According to SevenNet-l3i5 (machine-learned potential), In4Al4P4Sb3As (Cm, no. 8) has a VRH shear modulus G of 25.45 GPa, a VRH Young's modulus of 65.94 GPa, a maximum zone-centre phonon frequency ω_max of the modelled cell of 373.8 cm-1, an InAlPAs–InAlPSb mixing energy (Pm endmembers as reference) of -2.549 meV/atom, a Poisson's ratio (Voigt–Reuss–Hill average) of 0.295 and an empirically predicted hardness H_V of 3.843 GPa.
According to PET-OMAD-S (machine-learned potential), the (11-20) surface of SrAl2Si2 (P-3m1) (10.4 Å film) has a surface energy γ of 0.9 J/m².
At the DFT (LDA) level, a (111) slab of red copper oxide (Pn-3m, no. 224) (10.0 Å film) (remark: doubtful: it includes the strain energy of another functional's geometry) shows a surface energy γ of 1.1 J/m².
At the DFT-PBEsol level, the (110) surface of B2 CoGa (Pm-3m) (8.1 Å film) shows a DOS near E_F (about ±0.2 eV) of 0.822 states/eV per atom.
According to DFT-PBEsol, a neutral Ge vacancy defect in phenacite-type trigermanium tetranitride (28-atom cell) has a mean radial displacement of the defect's first coordination shell (positive outward) of 0.021 Å and a maximum atomic displacement in the host lattice of 0.237 Å.
According to PET-MAD-S 1.6 (machine-learned potential), ordered Cs0.75Rb0.25F (Pm-3m, no. 221) has a bulk modulus B_0 of 25 GPa.
At the DFT-PBE level, Al6N4AsP (Cm, no. 8) shows a bulk modulus B_0 of 133 GPa.
At the DFT-PBE level, cryolite-type Na3ScCl6 shows a unit-cell parameter a of 6.785 Å, a b-axis length of 7.206 Å, a cell length c of 12.13 Å, a mass per unit volume of 2.203 g/cm^3, a mean nearest-neighbour distance of 2.599 Å and a lattice angle β of the conventional cell of 123.9 °.
According to DFT-PBE, a (110) slab of RuCoSi4 (C2/m, no. 12) (3.6 Å film) (remark: doubtful: it includes the strain energy of another functional's geometry) has a surface energy γ of 1.7 J/m².
According to rigid-ion Morse (force field), Sn2SiGeO8 (Immm, no. 71) has a θ_D from elastic constants of 663.1 K.
At the revPBE level, a (11-20) film of MgZn4S5 (about 8 Å thick (on the ordered crystal's own axes), with Se for the outermost S) shows an ionization energy of 5.9 eV.
At the rev-vdW-DF2 level, a 2D form of TiMoTe4 (C2/m, no. 12) (1 layer) shows a calculated band-gap energy of 0.0 eV.
According to HSE06@PBE, a sheet of 1T-HfSe2 (P-3m1) (2 layers) has an electron affinity of 4.7 eV.
At the DFT-PBEsol level, trititanium aluminide (P6_3/mmc, no. 194) shows a volume per atom of 16 Å³/atom. In the lab, it shows a volume of 16.72 Å³/atom (300 K, diffraction).
At the DFT-PBEsol level, a (001) slab of MnNbSi2 (P2_1, no. 4) (9.5 Å film) shows a net magnetic moment μ of 0.3 Bohr magnetons per atom.
According to DFT-r2SCAN, B2CTe (P3m1, no. 156) (remark: doubtful: it includes the strain energy of another functional's geometry) has a ΔE_f of 0.8 eV/atom.